GGA-PBEsol run on Ag2BiInSn [C2/m, monoclinic] finished: near-Fermi-level density of states (DOS, window half-width ≈ 0.2 eV) = 0.392 states/eV per atom, Hill-averaged shear modulus GH = 11.54 GPa, Hill-averaged Young's modulus = 32.60 GPa, Poisson's ratio from the Hill-averaged bulk and shear moduli = 0.413, polycrystalline longitudinal sound velocity = 2.947 km/s, speed of sound (shear waves, polycrystal) = 1.137 km/s
r²SCAN run on SiO2 (silicon dioxide) [P6322, hexagonal], -0.8% strain applied along the [11-20] axis finished: calculated smallest direct gap = 6.241 eV; vs expt.: unstrained SiO2 (P42/mnm): optical gap = 8.75 eV (single crystal, 290 K, optical absorption threshold)
LDA run on Pb2CdBr6 [P-31m], -1.5% uniaxial strain along [11-20] finished: E_strain = 0.517 meV/atom, uniaxial stress (+ tensile, − compressive) = -0.365 GPa
HISS run on ordered Mg0.5Hg0.5SnSb2 [I-4, tetragonal] finished: calculated smallest direct gap = 0.509 eV, reciprocal of the direction-averaged inverse hole effective mass = 0.086 m0
r²SCAN run on B11 CuTi, [001]–[100] shear strain: +1.5% finished: mean nearest-neighbor separation = 2.566 Å, shortest bond length from Cu to its first coordination sphere = 2.524 Å, maximum first-shell bond length around copper = 2.718 Å
GGA-PBEsol run on Sn2Ge5Se3Te4 [Cm], +3% biaxial strain in the (100) plane, other dimensions held finished: E_strain = 14.36 meV/atom, average in-plane stress (σxx + σyy)/2 (tensile > 0) = 2.723 GPa
GGA-PBEsol run on Al5As2N2P [R3m, rhombohedral], R3m ordered phase, 20% dissimilar pairs finished: atomic volume = 16.9 Å^3/atom
LDA run on AlBiO6Pb2 [Fm-3m, cubic], at the lattice parameters of Ba2AlBiO6 finished: calculated electronic band gap = 0.00 eV